First-principles data

When the C11b CuHf2 (001) surface (thickness t = 22.3 Å) is calculated with DFT-r2SCAN, the E_vac − EF is 3.8 eV.

When MoSeTe in P-3m1 is calculated with RPBE, the hole effective mass (harmonic mean over directions) is 1.001 m0.

We ran DFT-PBE on the (010) surface of HfTiSi4 in Amm2 (3.6 Å film) and found that its surface energy σ is 1.9 J m-2.

When the point defect V(Co) (q = 0) (6-fold site) in Co3O4 in Fd-3m (28-atom simulation cell) is calculated with DFT-PBEsol (remark: doubtful), the total magnetization of the cell is 0.002 μB and the maximum local spin moment is 2.091 μB.

We ran DFT-PBE on the (010) surface of ScInN2 in Pmmn (6.9 Å film) and found that its EA is 2.9 eV.

When TiHfN in Cmmm is calculated with DFT-PBEsol, the mean atomic volume is 14 A^3/atom.

When a sheet of In2SeS in R3m (4 layers) is calculated with DFT-HSE06, the calculated direct gap Eg,dir is 1.684 eV.

We ran PW91 on the (0001) surface of quartz (SiO2) in P3221 (thickness t = 7.3 Å) and found that its EA is 4.9 eV. Measurements on SiO2 (amorphous) find an electron affinity of 0.9 eV (298 K).

We ran HSE06@PBE on the HfO2 (100) surface in P42/nmc (thickness t = 5.3 Å) and found that its EA is 1.6 eV. When HfO2 (phase not stated) is measured, the electron affinity is 2.5 eV.

When the point defect Cl(Se) in TiSSe in P3m1 (1 in every 9 substituted) is calculated with PBE+D3(BJ) (remark: doubtful), the DOS within ~0.4 eV of EF is 0.318 states/eV per atom.

We ran PET-MAD-S 1.6 (machine-learned potential) on alpha-NaS in P-62m and found that its mean atomic volume is 22 A^3/atom. Measurements on NaS (R-3m) find a volume of 26.23 Å³/atom (diffraction).

When the CuPt-type AlInP2 (11-20) surface (thickness t = 16.2 Å) is calculated with DFT-HSE06, the ionization energy is 5.8 eV.